{"compound": "SnS₂", "space_group": "#141", "system": "Cl-on-S substitution (Cl_S), 1 of 16 replaced", "method": "PBE", "calculated largest eigenvalue gap in the neighborhood of the Fermi level [eV]": 1.094, "calculated E_LUMO − E_HOMO [eV]": 0.000, "expt.": "undoped SnS2 (phase not stated): band gap = 2.18 eV (bulk)"}
{"compound": "AuCuIn₈ (010)", "space_group": "#21", "system": "thickness t = 11.9 Å", "method": "PBEsol", "average nearest-neighbor distance [Å]": 2.728, "geometric slab thickness excluding atomic radii [Å]": 8.964, "min. internuclear distance [Å]": 2.702}
{"compound": "MoP", "space_group": "#156", "system": "neutral missing Mo atom (v_Mo), 36-atom host supercell, P-rich regime", "method": "r²SCAN+rVV10", "formation energy [eV]": 0.99}
{"compound": "CdCrTe₂ (010)", "space_group": "#160", "system": "thickness t = 6.7 Å", "method": "PBEsol", "surface energy [J/m2]": 0.37}
{"compound": "Ga2AlN3", "space_group": "Cm", "method": "r2SCAN", "calculated largest eigenvalue gap in the neighborhood of the Fermi level [eV]": 3.196, "calculated E_LUMO − E_HOMO [eV]": 3.196, "expt.": "Ga2AlN3 (alloy, P63mc): band gap = 4.09 eV (film, photoluminescence peak)"}
{"compound": "ordered ZrSSe₀.₅Te₀.₅", "space_group": "#6", "method": "PBE+D3(BJ)", "a-axis length [Å]": 6.111, "b lattice parameter [Å]": 3.712, "lattice constant c [Å]": 6.450, "ρ_calc [g/cm³]": 5.143, "average nearest-neighbor distance [Å]": 2.628, "lattice angle β of the conventional cell [°]": 90.12}
{"compound": "ZrPCl", "space_group": "#156", "system": "O-on-Cl substitution (O_Cl), +2.4% biaxial strain in the (0001) plane, 1/9 doping", "method": "MACE-MPA-0 (machine-learned potential)", "remark": "doubtful: it includes the strain energy of another functional's geometry", "substitution energy E_sub [eV]": -1.35}
{"compound": "Bi₂O₂Se", "space_group": "#139", "method": "PBE", "calculated E_gap [eV]": 0.53}
{"compound": "ordered W₀.₅Mo₀.₅Si₂ (010)", "space_group": "#65", "system": "thickness t = 3.9 Å", "method": "AM05", "density of states within about 0.2 eV of the Fermi energy [states/eV per atom]": 1.108}
{"compound": "CoNiGeSi₃ (112̄0)", "space_group": "#160", "system": "thickness t = 3.9 Å", "method": "PBE", "surface energy [J/m2]": 1.27}
{"compound": "MoSiC₂ (112̄0)", "space_group": "#186", "system": "thickness t = 4.6 Å", "method": "r2SCAN", "surface energy [J/m2]": 1.87}
{"compound": "SnF2", "space_group": "P41212", "system": "(001) surface, 15.0 Å film", "method": "RPBE", "remark": "doubtful: it includes the strain energy of another functional's geometry", "surface energy [J/m2]": 0.22}
{"compound": "ordered In₀.₅Ga₀.₂₅Al₀.₂₅As", "space_group": "#25", "system": "neutral Al-on-Ga antisite defect (Al_Ga), 32-atom supercell", "method": "PBEsol", "average outward breathing displacement of the defect's nearest neighbours [Å]": 0.000, "largest displacement of a host atom [Å]": 0.006}
{"compound": "ordered Ge₀.₈Si₀.₂", "space_group": "#74", "system": "neutral Si-on-Ge antisite defect (Si_Ge) (site 4 of 4), 30-atom host supercell, Si-rich regime", "method": "SCAN", "remark": "doubtful: it includes the strain energy of another functional's geometry", "formation energy [eV]": 0.05}
{"compound": "HfSSe", "space_group": "#156", "system": "Sb-on-S substitution (Sb_S) (site 3 of 3), 1 of 12 replaced", "method": "PBE", "remark": "doubtful", "total spin magnetic moment of the cell [μ_B]": 0.000, "largest atomic spin magnetic moment [μ_B]": 0.000}
{"compound": "ordered Mg₀.₅Zn₀.₅Te (110)", "space_group": "#26", "system": "thickness t = 3.9 Å", "method": "HSE06@PBE", "CBM depth below vacuum [eV]": 2.91}
{"compound": "GeSe₂", "space_group": "#164", "system": "sheet, 1 layer thick", "method": "LDA (VWN)", "density of states within about 0.2 eV of the Fermi energy [states/eV per atom]": 0.346}
{"compound": "TaNbO₅ (010)", "space_group": "#11", "system": "thickness t = 5.7 Å", "method": "PBEsol", "calculated E_gap [eV]": 2.46}
{"compound": "L10 PdNi (110)", "system": "thickness t = 5.6 Å", "method": "PBEsol", "density of states within about 0.2 eV of the Fermi energy [states/eV per atom]": 1.708, "degree of spin polarisation around EF [%]": -68.50, "largest atomic spin magnetic moment [μ_B]": 0.899}
{"compound": "MgZr (112̄0)", "space_group": "#166", "system": "thickness t = 6.1 Å", "method": "EAM (force field)", "surface energy [J/m2]": 1.41}
{"compound": "ZrWC (112̄0)", "space_group": "#156", "system": "thickness t = 4.7 Å", "method": "r2SCAN", "remark": "doubtful: it includes the strain energy of another functional's geometry", "surface energy [J/m2]": 2.69}
{"compound": "WMoS4", "space_group": "Cm", "system": "sheet, 2 layers", "method": "PBE+D3(BJ)", "harmonic average of the effective mass of holes over crystal directions [m₀]": 0.950}
{"compound": "CdH₂O₂", "space_group": "#164", "system": "sheet, thickness of 3 layers", "method": "r2SCAN", "CBM depth below vacuum [eV]": 2.03}
{"compound": "ordered Zr₀.₅Ti₀.₅N", "space_group": "#166", "system": "neutral missing Zr atom (v_Zr), 28-atom supercell", "method": "PBE", "density of states within about 0.4 eV of the Fermi energy [states/eV per atom]": 0.306}